Within DFT (LDA), CuGa₂PS₆ (Cc) is found to have an average volume per atom of 19 Å³ per atom.
a crystal of ZnTe grown at anion share 0 and a temperature of 1000 °C, with phosphorus doping of 10^18 per cm³ was studied in our DFT code (r2SCAN), where its log₁₀ of the free-hole density nh in cm⁻³ equals 18.00, its acceptor energy level equals 0.0447 eV, its log10 of the solubility limit in cm⁻³ equals 20.34 and its chemical potential excess over saturation equals -1.19 eV.
Within r2SCAN+rVV10, the (100) surface plane of BiSF (P2₁/m) is found to have an ionization potential (IP) of 6.0 eV.
Cd displaced from its lattice site in AlAs at +1.5% strain was studied in VASP (LDA), where its min. incident e⁻ energy for displacement equals 297 keV, its formation energy E_f of the Frenkel pair equals 3.92 eV, its recombination barrier equals 0.284 eV and its defect-pair relaxation volume equals -5.19 Å^3.
aluminum-doped 4H-SiC with a doping concentration of 10^20.2 cm⁻³, grown at 2200 °C and anion share 1 was studied in VASP (PBEsol with hybrid band edges), where its log₁₀ of the free-hole density nh in cm⁻³ equals 17.84, its common logarithm of the compensating charge per cubic centimetre equals 17.87 and its chemical potential excess over saturation equals -0.126 eV.
rocksalt PbTe was studied in DFT-r2SCAN, where its average volume per atom equals 35 Å³ per atom. When it is measured, the volume is 33.90 Å³/atom (diffraction).
Within PBE in a virtual crystal, W-4Os (ε_glide = −1%, ε_normal = +1%) (remark: counted from the easy core) is found to have an energy of the hard dislocation core of 128 meV per b.
Within r2SCAN+rVV10, Hf9Pb4C6 (R-3m) is found to have an average volume per atom of 17 Å³ per atom.
Within rev-vdW-DF2, 6R-TaS₂ is found to have a density ρ of 7.06 g/cm3, an energy relative to the most stable decomposition products of 6 meV per atom and a total DOS at the Fermi energy of 0.56 per eV per atom. When TaS2 (phase not stated) is measured, the density is 6.86 g/cm³.
CsY₂CuO₄ (P6̄m2) was studied in r2SCAN+rVV10, where its magnetization M equals 0.0 μB per atom.
Within r2SCAN+rVV10, ScSeCl (Pmmn) is found to have a calculated band gap of 1.7 eV.
Within DFT-r2SCAN, Cu₅Ga₃S₇ (P1) is found to have a magnetization M of 0.0 μB per atom.
the SiO₂(0.4 nm)/HfO₂(2 nm)/WC heterostructure whose capping and oxygen planes respectively contain 1 Sc and 3 N atoms was studied in PBEsol interface line-up with HSE06 oxide band edges, where its effective work function (EWF) equals 4.56 eV.
Si: silicon with 1 N and 1 H added, and 3 Si removed, in charge state −2, structure ed9e70 was studied in DFT-r2SCAN, where its energy difference ΔE with respect to the starting configuration equals -0.81 eV.
PbMgGe₂Cl₁₄ (P3̄1c) was studied in vdW-DF-cx, where its calculated band gap equals 1.8 eV.
Sr₂Pt₂Al (Immm) was studied in DFT-PBE, where its density ρ equals 8.10 g/cm3, its energy relative to the most stable decomposition products equals 23 meV per atom, its cohesion energy equals 4.41 eV per atom and its total DOS at the Fermi energy equals 0.43 per eV per atom.
CaRuSiH (P4/nmm) was studied in r2SCAN+rVV10, where its magnetization M equals 0.0 μB per atom.
Mg2NF (I41/amd) was studied in DFT-r2SCAN, where its density ρ equals 3.10 g/cm3, its energy relative to the most stable decomposition products equals 4 meV per atom and its cohesion energy equals 4.29 eV per atom. As measured, it has a density of 3.07 g/cm³ (tetragonal, X-ray density, powder X-ray diffraction).
Within DFT-r2SCAN, RbIO₃ (I4̄3m) is found to have a heat of formation of -1.0 eV per atom.
Pt₂Ge (Pnma) was studied in DFT-r2SCAN, where its heat of formation equals -0.4 eV per atom.
CdGa₄Te₈ (P4̄2m) was studied in DFT-r2SCAN, where its magnetization M equals 0.0 μB per atom.
PbPtO₂ (Imma) was studied in r2SCAN+rVV10, where its density ρ equals 11.87 g/cm3, its energy relative to the most stable decomposition products equals 11 meV per atom and its cohesion energy equals 4.63 eV per atom.
Zr₂Bi₂H (P4̄m2) was studied in r2SCAN+rVV10, where its average volume per atom equals 21 Å³ per atom.
Within DFT-r2SCAN, BaSO₄ (I4̄2m) is found to have a heat of formation of -2.4 eV per atom. In experiments on BaSO4 (Pnma), the formation enthalpy is -1473.2 kJ/mol (298 K).
Within DFT-r2SCAN, AcCuS₂ (P2₁/c) is found to have a magnetization M of 0.0 μB per atom.
Within DFT-PBE, H–Si(O)(O)–Si–CCH dimers at −0.5% strain is found to have a combined strain and steric hindrance energy of 0.95 eV per dimer and an ionisation potential of 4.13 eV.
Within DFT-HSE06, LaTaO₂F₄ (P2₁/m) is found to have a calculated minimum direct energy gap of 6.03 eV.
Within DD-r2SCANH with spin-orbit coupling, matlockite-type PbBrF is found to have a calculated band gap of 3.8 eV.
Ba₂InO₃Cl (P4/nmm) was studied in DFT-r2SCAN, where its Eb (hydrogenic donor) equals 24.73 meV, its donor Bohr radius equals 15.6 Å and its static dielectric constant for point-charge screening equals 18.7.
The (001) surface of Rh5AuGa4 (P4/mmm) was studied in learned potential, on a structure that it relaxed and DFT didn't, where its machine-learning force field (MLFF) adsorption energy ΔE_ads of N at a geometry relaxed only with the MLFF equals 0.50 eV, its machine-learning force field (MLFF) adsorption energy ΔE_ads of O at a geometry relaxed only with the MLFF equals 1.28 eV and its nitrogen adsorption energy minus oxygen adsorption energy from a machine-learning force field (MLFF), on an MLFF-optimised structure not optimised by DFT equals -0.78 eV.
beta1-Ni₃Si was studied in DFT-PBE, where its average volume per atom equals 11 Å³ per atom.
Within RPBE, the (100) surface plane of Ag₁₁Sb (Cmcm) is found to have a sulfur adsorption energy calculated with the RPBE functional of -0.13 eV.